Simulation summary

Crystal & Symmetry & System & Method & Remark & Calculated min. direct gap [eV] & experiment \\
\hline
BaCd2S3 & Cmmm & - & LAK & - & 0.961 & - \\
SnSe2O6 & Pa-3 & - & DFT-PBEsol & - & 2.908 & - \\
cotunnite-type SrH$_2$ & - & - & HSE06@PBE & - & 4.971 & - \\
ZnTe & F-43m & +2% biaxial strain in the (001) plane & HSE06@PBE & - & 2.028 & unstrained ZnTe (cubic, F-43m): band gap 2.28 eV (300 K, direct) \\
SnGe$_5$S$_6$ & Pm & - & DFT-PBEsol & doubtful: the gap is so narrow that the bands may be crossed or inverted & 0.145 & - \\
WSSe & P$\bar{6}$m2 & (0001)-plane biaxial strain: +4.5%, cell clamped out of plane & PBE0@PBE & - & 2.063 & WSSe (alloy, P63/mmc): optical gap 1.77 eV (1 layer, micro-photoluminescence peak) \\
Ba$_3$Ti$_2$ZrO$_9$ & Cmmm & -1.6% biaxial strain parallel to (001) & revTPSS & - & 2.261 & - \\
In$_2$B$_2$N$_3$P & Cm & - & DFT-PBE & doubtful: the gap is so narrow that the bands may be crossed or inverted & 0.016 & - \\
GeSiO$_4$ & F$\bar{4}$3m & - & PBE0@PBE & - & 6.815 & - \\
In$_6$Te$_2$Se$_3$S & Cm & - & r2SCAN+D3(BJ) & - & 0.835 & - \\
K$_2$ClI & P4/mmm & - & HSE06@PBE & - & 5.243 & - \\
B1 AlN & - & - & GW (G₀W₀@PBE) & - & 7.157 & AlN (F-43m): smallest direct gap 5.93 eV (film, spectroscopic ellipsometry) \\
KHF$_2$ & I4/mcm & (110)-plane biaxial strain: +2.4%, cell clamped out of plane & DFT-PBE & - & 7.474 & - \\
ZrSnS2Se2 & P3m1 & - & HSE06@PBE & - & 2.058 & - \\
CuAu-ordered GaInP$_2$ & P$\bar{4}$m2 & - & HSE03 & - & 1.664 & Ga0.5In0.5P (alloy, F-43m): band gap 1.92 eV (298 K, totally disordered alloy, near 1:1 Ga:In) \\
scheelite-type KTcO$_4$ & - & pressure: 12 GPa & DFT-HSE06 & - & 4.430 & - \\
LiSbSeTe & P3m1 & - & PBE0 & - & 1.991 & - \\
Si3Sn & P-4m2 & -0.8% biaxial strain in the (001) plane & GW (G₀W₀@PBE) & - & 0.944 & - \\
Sr$_2$BiTaO$_6$ & Pmm2 & pressure: 2 GPa & DFT-HSE06 & - & 3.169 & - \\
Pb$_2$SnTiO$_6$ & Amm2 & - & DFT-HSE06 & doubtful: the step to a band edge, which was taken from another method's bands, may not hold here & 3.207 & - \\
Sn$_4$Se$_3$Te & P4mm & at the lattice parameters of Pb$_4$Se$_3$Te & rev-vdW-DF2 & - & 0.339 & - \\
Si$_5$GeN$_8$ & Cc & +2% biaxial strain parallel to (001) & HSE06@PBE & - & 5.411 & - \\
epsilon-FeSi & P2$_1$3 & (111)-plane biaxial strain: +1%, cell clamped out of plane & WC & doubtful: the gap is so narrow that the bands may be crossed or inverted & 0.157 & unstrained FeSi (cubic FeSi (B20), P213): smallest direct gap 0.07 eV (single crystal, 7 K, spectroscopic ellipsometry) \\
GeSi$_3$C$_4$ & Cm & strained +4.5% in shear between [001] and [010] & HSEsol & - & 3.556 & - \\